According to GFN1-xTB (tight binding), In₆NP₄As [R3, #146] (-2% (0001) biaxial strain) has an atomic volume of 24.3 Å3/atom. According to BEEF-vdW, Sr₂Cd₃O₅ [Cmmm, #65] has an atomic volume of 17.0 Å3/atom. According to r2SCAN, SrCuAgPbSSe3 [P1] has an atomic volume of 25.8 Å3/atom. At the rev-vdW-DF2 level, Sr₄GeTeI₂ [P2/m, #10] (uniaxial [100] strain of +1.5%) shows an atomic volume of 38.7 Å3/atom. According to PET-OMat-S (machine-learned potential), CuAg₃ [P-6m2, #187] has an atomic volume of 16.4 Å3/atom. According to MACE-MPA-0 (machine-learned potential), InAlAsSb [Pmm2] has an atomic volume of 29.2 Å3/atom. According to PBEsol, SrGa2H2 [P-3m1] has an atomic volume of 15.0 Å3/atom. When it is measured, the volume is 15.71 Å³/atom (diffraction). At the r2SCAN level, Mg3HgS4 [P-43m] (+3% biaxial strain in the (110) plane) shows an atomic volume of 24.2 Å3/atom. At the HSE06 level, SrYInSnO6 [R3] shows an atomic volume of 14.1 Å3/atom. According to B3PW91, Zr₂Ir₂BiSb [P-4m2, #115] has an atomic volume of 21.6 Å3/atom. According to MACE-MPA-0 (machine-learned potential), SrLaPd₆Au₄ [Immm, #71] has an atomic volume of 20.1 Å3/atom. According to HSE06, La6As2SbBi2P [C2/m] has an atomic volume of 32.3 Å3/atom. At the PBEsol level, KYTe₂ [R-3m, #166] shows an atomic volume of 34.3 Å3/atom. At the HSE06 level, Y₂TaNbO₈ [P2, #3] shows an atomic volume of 12.2 Å3/atom. According to PET-OMAD-S+D3(BJ) (machine-learned potential), N [C2/c] (+1% uniaxial strain along [001]) (remark: doubtful: it relaxed to a cell whose proportions differ from the given one's by over 8%) has an atomic volume of 23.6 Å3/atom. At the HSE06 level, Ga₂TaAsO₈ [Cmmm, #65] (-3.6% (010) biaxial strain) shows an atomic volume of 9.7 Å3/atom. According to HISS, InGaPSb [R3m] has an atomic volume of 26.8 Å3/atom. At the r2SCANh level, Rb2MnSnS4 [I-42m] shows an atomic volume of 27.0 Å3/atom. At the PBEsol level, BaY₂Se₃ [P-3m1, #164] shows an atomic volume of 26.1 Å3/atom. According to r2SCAN, V₅Fe₃ [Cmmm, #65] (remark: doubtful: the cells may be in different spin or electronic states, so their differences needn't come from the stated change) has an atomic volume of 12.8 Å3/atom. According to HSE06+D3, Cu₂TeBr₆ [R-3, #148] (uniaxial [1-100] strain of -1.2%) (remark: doubtful: the cell may not be fully relaxed) has an atomic volume of 29.3 Å3/atom. At the LDA level, CV₂ [P-3m1, #164] shows an atomic volume of 10.3 Å3/atom. Measurements on CV2 (Pbcn) find a volume of 10.99 Å³/atom (diffraction). At the MS-B86bl level, Hf₂ZnN [R-3m, #166] (-2.4% (0001) biaxial strain) shows an atomic volume of 14.9 Å3/atom. At the r2SCAN level, CuHg₂GaTe₄ [Cm, #8] shows an atomic volume of 31.2 Å3/atom.